Calculated properties

Compound  Symmetry  Case  lab value  Theory  Result
CuPtSc₃  P2/m  -  -  DFT (r2SCAN)  formation energy -0.6 eV per atom
Bi₂Cl₈Hg₃S₂  C2/m  +1.6% biaxial strain parallel to (100)  unstrained Bi2Cl8Hg3S2 (C2/m): band gap 3.26 eV (optical measurement)  rev-vdW-DF2  calculated smallest direct gap 2.856 eV
C₂F₃N  P2₁/c  at 1.5 gigapascals  -  HISS+SOC  calculated band gap 9.5 eV
ClPrSe  P4/nmm  -  -  SevenNet-0 (machine-learned potential)  lowest optical phonon at the zone centre (negative if imaginary) 47.89 cm⁻¹